Computed values

- Nb2V3Ni in R-3m: HSE06 density of states within about 0.2 eV of the Fermi energy 0.822 states/eV per atom
- HfTaAl4 in F-43m, on the lattice of HfZrAl4: LDA density of states within about 0.2 eV of the Fermi energy 0.471 states/eV per atom
- NbRh in P4/mmm: MS2 density of states within about 0.2 eV of the Fermi energy 0.812 states/eV per atom, mean carrier speed at the Fermi energy 6.218 10⁵ m/s
- D019 Fe3Sn in P63/mmc: AM05 density of states within about 0.2 eV of the Fermi energy 0.656 states/eV per atom, spin polarisation of the electronic states near the Fermi level -9.73 %, maximum site-projected spin moment 2.364 Bohr magnetons; vs experiment: ordered moment 2.27 μB (single crystal, for Fe, 2 K, SQUID saturation magnetisation per Fe)
- LaYInAl in F-43m: MS2 density of states within about 0.2 eV of the Fermi energy 0.429 states/eV per atom, mean carrier speed at the Fermi energy 4.864 10⁵ m/s
- CuAg in Pmmn: HSE06 density of states within about 0.2 eV of the Fermi energy 0.237 states/eV per atom, mean carrier speed at the Fermi energy 14.47 10⁵ m/s
- Sc2Si3Ge in R-3m, constrained to the Sc2Al3Ge lattice: r2SCAN+SOC (remark: doubtful) density of states within about 0.2 eV of the Fermi energy 0.869 states/eV per atom
- SbAl2B2As5 in R3m: HLE17 density of states within about 0.2 eV of the Fermi energy 0.388 states/eV per atom
- Pb2ZrTaO6 in R3m: r2SCAN-L density of states within about 0.2 eV of the Fermi energy 0.446 states/eV per atom
- ZrNiZnAl in P-6m2: HSE06 density of states within about 0.2 eV of the Fermi energy 0.247 states/eV per atom
- Sr2CuSi in Amm2: vdW-DF3-opt1 density of states within about 0.2 eV of the Fermi energy 0.586 states/eV per atom, mean carrier speed at the Fermi energy 3.497 10⁵ m/s
- NbCd3 in Pm-3m: HSE06 density of states within about 0.2 eV of the Fermi energy 0.357 states/eV per atom, mean carrier speed at the Fermi energy 5.766 10⁵ m/s
- Au2As in Immm: HSE06 density of states within about 0.2 eV of the Fermi energy 0.270 states/eV per atom, mean carrier speed at the Fermi energy 9.768 10⁵ m/s
- ScCoNiB2 in I-4m2: WC density of states within about 0.2 eV of the Fermi energy 0.407 states/eV per atom
- HfCuGe in P63/mmc: LAK density of states within about 0.2 eV of the Fermi energy 0.323 states/eV per atom
- BaNiZn in P-6m2: HSEsol density of states within about 0.2 eV of the Fermi energy 0.437 states/eV per atom, mean carrier speed at the Fermi energy 4.723 10⁵ m/s
- Ni5Al in Cmmm: HSE12s (remark: doubtful: the cell isn't fully relaxed) density of states within about 0.2 eV of the Fermi energy 0.269 states/eV per atom, spin polarisation of the electronic states near the Fermi level -4.81 %, maximum site-projected spin moment 1.017 Bohr magnetons
- Sn3Si5 in R3m: PBEsol density of states within about 0.2 eV of the Fermi energy 0.032 states/eV per atom
- Rh5Pb3 in Cmmm: N12 density of states within about 0.2 eV of the Fermi energy 0.652 states/eV per atom
- LaIrGa5 in P4/mmm: GAM density of states within about 0.2 eV of the Fermi energy 0.354 states/eV per atom
- YZr2N3 in I4/mmm: MS0 density of states within about 0.2 eV of the Fermi energy 0.257 states/eV per atom
- Ir2CuTa in Fm-3m: r2SCAN+D3(BJ) density of states within about 0.2 eV of the Fermi energy 0.177 states/eV per atom, mean carrier speed at the Fermi energy 4.452 10⁵ m/s
- VCo2Zn in Fm-3m: r2SCAN density of states within about 0.2 eV of the Fermi energy 0.528 states/eV per atom, mean carrier speed at the Fermi energy 2.724 10⁵ m/s, spin polarisation of the electronic states near the Fermi level 60.45 %, maximum site-projected spin moment 0.897 Bohr magnetons
- CaAuLi in Imm2, 6 GPa: LDA density of states within about 0.2 eV of the Fermi energy 0.463 states/eV per atom